## Fe3(PO4)2 (Pbca)
r2SCAN+U results
V/N: 13 Å3/atom
experimental value: Fe3(PO4)2 (P21/c): volume = 11.52 Å³/atom (60 K, diffraction)

## Cs₃Y₂PdSb₃ (No. 59)
r2SCAN+rVV10 results
V/N: 37 Å3/atom

## BaZn(CO₃)F₂ (No. 176)
r2SCAN+rVV10 results
V/N: 12 Å3/atom
experimental value: volume = 12.56 Å³/atom (diffraction)

## Cr₂V₃Se₆ (No. 148)
r2SCAN meta-GGA results
V/N: 19 Å3/atom